When the neutral La vacancy (V_{La}) in CaLa2SnN in P4/mmm (30-atom supercell, elemental reference states) is calculated with r2SCAN-L (remark: doubtful: it includes the strain energy of another functional's geometry), the formation energy E_f is 1.17 eV.
When Ca substituting for V in A15 V3Pd in Pm-3n (16.7% Ca) is calculated with PBEsol+DMFT, the highest long-lived on-site d-electron moment in the paramagnetic (PM) phase is 1.636 Bohr magnetons and the max. instantaneous d moment is 2.532 Bohr magnetons.
We ran GGA-PBEsol on a (001) slab of TaPd3 in Pmmn (thickness t = 4.8 Å) (remark: doubtful) and found that its density of states within about 0.2 eV of the Fermi energy is 0.682 states/eV per atom.
When BiSF in P3m1 is calculated with HSE06+D3 (remark: doubtful: it relaxed to a cell whose proportions differ from the given one's by over 8%), the computed bandgap energy is 2.27 eV.
When a neutral Co antisite on the Ga site (Co_{Ga}) in SrCo2Ga2 in I4/mmm (25-atom supercell) is calculated with HSE06 hybrid DFT, the density of states within about 0.4 eV of the Fermi energy is 0.335 states/eV per atom, the spin polarization near the Fermi level is 10.25 %, the total spin magnetic moment of the cell is 17.94 Bohr magnetons and the largest local spin magnetic moment μ_spin is 1.930 Bohr magnetons.
When a neutral Zn antisite on the Sr site (Zn_{Sr}) in BaSrZnWO6 in F-43m (40-atom supercell) is calculated with GGA-PBEsol (remark: doubtful: the cell's symmetry or starting geometry may have kept it from a lower structure), the computed largest energy gap near the Fermi level is 1.691 eV and the computed HOMO-LUMO gap is 1.050 eV. As measured, undoped BaSrZnWO6 (Fm-3m) has a band gap of 3.5 eV (powder, 295 K, diffuse reflectance).
We ran r2SCAN meta-GGA on helvite (Be3Mn4Si3O12S) (remark: not the ground state) and found that its bulk elastic modulus is 126 GPa. Measurements on it find a bulk modulus of 111 GPa (helvite, single crystal, single-crystal compression).
We ran r2SCAN+rVV10 on a neutral Zr vacancy (site 4 of 4) in ScZr4Ni5Sn5 in R3m (45-atom cell, from the pure elements) and found that its formation energy E_f is 5.15 eV.